DFT results

B4 MgS; DFT (PBEsol); directionally averaged lattice thermal conductivity κL at 300 K: 29.23 W/(m K); κL perpendicular to c at 300 K: 28.79 W/(m K); phonon thermal conductivity along the c-axis at 300 K: 30.11 W/(m K); average κL at 300 K (isotopically pure): 30.53 W/(m K)
HfSiO4 in P-421m; DFT (PBEsol) (remark: doubtful: two programs disagree under PBEsol); directionally averaged lattice thermal conductivity κL at 300 K: 5.703 W/(m K); κL perpendicular to c at 300 K: 6.013 W/(m K); phonon thermal conductivity along the c-axis at 300 K: 5.082 W/(m K); average κL at 300 K (isotopically pure): 5.716 W/(m K) [lab value: HfSiO4 (I41/amd): thermal conductivity = 13.3 W/(m K) (polycrystal, 97.6% dense, 303 K, laser flash and hot disk), thermal conductivity = 11 W/(m K) (polycrystal, 295 K)]